Computed values

Calculations on VFe (C2/c) with r²SCAN (remark: doubtful) yield a magnetic moment of 0.56 μ_B/atom. In experiments on VFe (CuZn type, Pm-3m), the saturation moment per atom is 0.49 μB (0 K, ordered state).
Calculations on sodium beryllium arsenide (NaBeAs) (P-6m2) with LDA yield an atomic volume of 18.1 Å3/atom. In experiments on NaBeAs (P63/mmc), the volume is 18.85 Å³/atom (diffraction).
With r²SCAN, we obtain for SbGa3N2As2 (P3m1) a ρ of 6.138 g cm⁻³, a nearest-neighbor distance averaged over all atoms of 2.202 Å, a cell length a of 3.309 Å, a unit-cell parameter c of 14.52 Å and an average nearest-neighbor distance at the 4-coordinate Sb site of 3.026 Å.
Calculations on In3Pb (Pm-3m) with HSE (remark: doubtful) yield an electronic density of states near the Fermi level (within about 0.2 eV) of 0.318 states/eV per atom and a mean Fermi velocity ⟨v_F⟩ of 13.41 10⁵ m/s.